Q: What does HSE give for MgWRh2 (P4/mmm, tetragonal)?
A: The calculated band-gap energy is 0.00 eV.

Task: estimate the LDA+U result for MgLa2HfO6 (R-3, rhombohedral).
Answer: calculated band-gap energy 4.27 eV

Q: What does HSE06+D3(BJ) give for 3R-molybdenum diselenide (biaxially strained by +2.4% in the (0001) plane, cell otherwise fixed)?
A: The calculated band-gap energy is 1.06 eV.
In experiments on MoSe2 (3-layer polytype, R3m), the optical gap is 1.51 eV (nanostructure, 2 layers, photoluminescence).

Task: estimate the ωB97X result for K4SiGeSb4 (I222) (on the lattice of K4SiGeAs4).
Answer: calculated band-gap energy 4.83 eV

Task: estimate the HSE06+D3(BJ) result for InGaSSe (Cm) (-1.5% biaxial strain in the (001) plane).
Answer: calculated band-gap energy 2.13 eV

Task: estimate the GGA-PBEsol result for ordered RbNaS0.5Te0.5 (P4mm, tetragonal) (in the Cs2Na2STe lattice).
Answer: calculated band-gap energy 1.70 eV

Q: What does RS-DDH give for MgGePAs (I2_12_12_1, orthorhombic)?
A: The calculated band-gap energy is 1.89 eV.

Q: What does BLYP give for ordered In0.8Al0.2P0.2Sb0.8 (R3m, rhombohedral) (in the Ga4AlPSb4 lattice)?
A: The calculated band-gap energy is 0.00 eV.